compound; symmetry; case; method; remark; result; experimental value
ordered HfSnSe1.5S2.5; #1; N substitutional on S (site 1 of 5), 1 in 10; PBE+D3(BJ); -; "lattice constant a 3.659 Å; lattice constant b 6.363 Å; lattice constant c 12.30 Å; mean distance from the doped site to its 3 nearest neighbours 2.064 Å; change in volume per atom -3.131 %"; -
TiTaC2(110) surface; #123; 6.6 Å film; PBE; -; "mean distance to the nearest neighbour 2.147 Å; distance between the film's outermost nuclei 4.522 Å; shortest distance between two atoms 2.084 Å"; -
MgCdZn3S5; R3m; -; r²SCAN; -; computed smallest direct gap 2.385 eV; -
ordered In0.5Ga0.5S0.5Se0.5; #160; -; PBE+D3(BJ); -; "lattice constant a 3.804 Å; lattice constant c 24.00 Å"; -
MgAgAs-type ScAuSn(110) surface; -; 6.8 Å film; HSE06; -; work function 4.30 eV; -
GaAl2N3; #186; neutral N vacancy defect (next to 1 Al and 3 Ga), 48-atom cell; LDA; doubtful; "net spin moment of the cell 0.126 μB; largest spin moment on one atom 0.017 μB"; -
Ru4PdNi3Si4; #6; neutral Ru vacancy defect (site 1 of 4), 24-atom cell, from the pure elements; r²SCAN; -; formation energy 1.18 eV; -
Sc3Hf3FeTe2; #38; -; PBE; doubtful; "mean distance to the nearest neighbour 2.773 Å; lattice constant a 3.663 Å; lattice constant b 13.56 Å; lattice constant c 7.712 Å; mean distance from Hf to its 2 nearest neighbours 2.621 Å"; -
ferrite (Fe); -; (001) face, 21.2 Å film; PBE; -; "density of states within about 0.2 eV of the Fermi level 1.045 states/eV per atom; spin polarisation near the Fermi level 10.32 %; largest spin moment on one atom 2.940 μB"; -
ordered Hg0.5Zn0.5SO4; #6; -; PBEsol; -; formation energy -1.28 eV per atom; -
MgScAlO4(11-20) surface; #160; 8.2 Å film; PBE+D2; -; electron affinity 2.05 eV; -
ordered Hf0.5Zr0.25Ti0.25N; #47; -; revTPSS; -; density of states within about 0.4 eV of the Fermi level 0.349 states/eV per atom; -
ScGaAlN3; P3m1; -; PBEsol; doubtful: it includes the strain energy of another functional's geometry; formation energy -1.16 eV per atom; -
ordered AlP0.5As0.5; #156; -; PBE; -; highest zone-centre vibration of the computed cell 403.8 cm⁻¹; -
TiPS3; R-3; -; LDA; -; density of states at the Fermi level 0.606 states/eV per atom; -
diamond-cubic Ge(111) surface; #227; 13.1 Å film, hydrogen-capped; LDA; -; surface energy relative to the bulk and H2 molecules 0.170 J/m²; -
RuCo2Ni2; #166; -; PBE; -; spin polarisation near the Fermi level -36.56 %; -
monoclinic WO3; P21/c; neutral O vacancy (site 1 of 6), 32-atom cell, O-rich; r²SCAN; doubtful: it includes the strain energy of another functional's geometry; formation energy 4.78 eV; -
wurtzite MgSe(11-20) surface; -; 10.6 Å film; revTPSS; -; ionization energy 6.29 eV; -
ordered Sn0.5Ge0.5Se; #26; -; HSE06@PBE; -; computed smallest direct gap 1.389 eV; -
rock-salt InN; -; -; PBE; -; "lattice constant a 4.708 Å; density 8.198 g/cm³; mean distance to the nearest neighbour 2.354 Å; shortest distance between two atoms 2.354 Å"; InN (wurtzite, P63mc): density 6810 kg/m³ (300 K)
ordered W0.5Mo0.5Te2; #12; freestanding sheet, 1 layer; SCAN; -; electron affinity 3.66 eV; -
2H-TaS2; -; freestanding sheet, 1 layer; LDA; -; work function 6.15 eV; TaS2 (P63/mmc): work function 5.6 eV
In3Ga2P3As2; Imm2; (100) surface, 4.1 Å film; PBE; -; "mean distance to the nearest neighbour 2.450 Å; distance between the film's outermost nuclei 3.281 Å; shortest distance between two atoms 2.306 Å"; -